Within PET-MAD (a learned potential that was trained on r2SCAN), at its own relaxed structure and not DFT's, beta-SeCl4 is found to have a mean atomic volume of 28.6 Å³ per atom. When it is measured, the volume is 27.18 Å³/atom (diffraction).
cubic Laves phase NbCr2 was studied in HSEsol, where its formation enthalpy equals 0.58 eV/atom. In the lab, it shows a formation enthalpy of -5 kcal/mol (298 K).
spinel ZnCr2O4 was studied in optB86b-vdW, where its local spin moment on Cr equals 2.33 μB.
NaCl-type SnTe was studied in HSEsol, where its optical permittivity ε_opt equals 53.0. Measurements on it find an electronic permittivity of 45.